Computed values

Within r²SCAN, Al3SrZn (space group I4mm, #107) (spin-orbit: if heavy) is found to have a phonon-limited resistivity at 300 K along the best direction in r2SCAN, with any correction for spin-orbit coupling of 9.89 μΩ cm, a ratio of the highest to the lowest resistivity by direction in r2SCAN, with any correction for spin-orbit coupling of 4.73, a phonon-limited resistivity at 77 K by Ziman's formula of 1.65 μΩ cm, a rise of the phonon-limited resistivity with temperature at 300 K in r2SCAN, with any correction for spin-orbit coupling of 0.382 % per K, a Drude lifetime of the electrons at 300 K in r2SCAN, with any correction for spin-orbit coupling of 17.2 fs and a plasma energy in r2SCAN, with any correction for spin-orbit coupling of 4.60 eV. Within r²SCAN, the CoZn(101) surface (space group P4/mmm, #123) is found to have a work function of 4.64 eV. Within r²SCAN+rVV10, AuKNaSb (space group Pmmn, #59) is found to have a bulk modulus of 25 GPa. IrMnSn (space group F-43m, #216) was studied in r²SCAN, where its volume equals 19.3 Å³/atom. When IrMnSn (F-43m) is measured, the volume is 19.69 Å³/atom (diffraction).